Simulation summary

Formula; Space group; Case; Theory; Result; measured
SrPbZr2O6; Pmm2; -1.2% uniaxial strain along [010]; GGA-PBE; volume 14.8 Å³ per atom; -
Ge2PbTe3; P-3m1, #164; biaxially strained by +0.5% in the (0001) plane; GGA-PBEsol; computed band gap 0.47 eV; -
Sb2Te3; -; atomically thin sheet, uniaxially strained in-plane by +2%, normal to a shortest lattice vector; LDA; "hole mass (harmonic mean over directions) 0.505 m_e; energy relative to the unstrained cell 0.585 meV/atom; uniaxial stress, positive in tension 0.248 N/m"; -
Li2NbO6Ta; C2, #5; biaxially strained by +1% in the (100) plane; LAK; mean electron mass 1.95 electron masses; -
NbO6RuSr2; P4/mmm, #123; ε_[001] = -2%, uniaxial; GGA-PBE; net moment 0.03 μB per atom; -
Ca2CdHgS4; P3m1, #156; -; MACE-MPA-0 (machine-learned potential); bulk modulus 40 GPa; -
ordered Sn0.125Si0.875; P3m1, #156; biaxially strained by +1% in the (0001) plane; optB88-vdW; computed band gap 0.00 eV; -
PtS; P42/m, #84; -; GGA-PBE; computed smallest direct gap 0.301 eV; PtS (P42/mmc): band gap = 1.4 eV (powder, diffuse reflectance)